| crystal | space group | case | method | remark | result | experiment |
|---|---|---|---|---|---|---|
| monoclinic Cd6Se5Te | Cm | (100)-plane biaxial strain: +1.6%, cell clamped out of plane | LDA | doubtful: the gap is so narrow that the bands may be inverted | harmonic mean of the directional hole effective masses 0.103 m₀ | - |
| rhombohedral ordered In0.75Ga0.25Sb0.25As0.75 | R3m | +1% biaxial strain parallel to (0001) | MACE-MPA-0 (machine-learned potential) | - | E_strained − E_unstrained 1.844 meV per atom; mean in-plane stress σ_∥ (positive = tensile) 0.982 GPa | - |
| monoclinic VTaO5 | Cm | +3% strain applied along the [100] axis | PBEsol | - | harmonic mean of the directional hole effective masses 2.407 m₀; E_strained − E_unstrained 6.993 meV per atom; uniaxial tensile stress (negative in compression) 5.952 GPa | - |
| monoclinic GeC2O6 | C2 | - | PBE | - | average distance from the C site to its 4 nearest neighbors 1.406 Å | - |
| cubic potassium niobate | - | - | optB88-vdW | - | enthalpy of formation -2.88 eV/atom | KNbO3 (orthorhombic perovskite, Amm2): formation enthalpy -1336 kJ/mol, or -2.769 eV/atom (powder, 298 K, oxide melt solution calorimetry with thermochemical cycle) |
| MgZnO2 | Cm | at 12 GPa | PET-OMAD-S (machine-learned potential) | - | volume 10.9 Å3/atom | - |
| hexagonal ordered Ta0.4Nb0.6N | P-6m2 | - | LDA | - | N(E) within ~0.2 eV of E_F 0.083 states/eV per atom | - |
| MnFeCo3Ni3 | P-4m2 | - | PBE | - | lattice parameter a 3.561 Å; unit cell dimension c 7.042 Å; density 8.623 g/cc; mean nearest-neighbor separation 2.495 Å; distance from nickel to the closest atom in its first coordination shell 2.486 Å; longest center-to-vertex distance in the Ni coordination polyhedron 2.521 Å | - |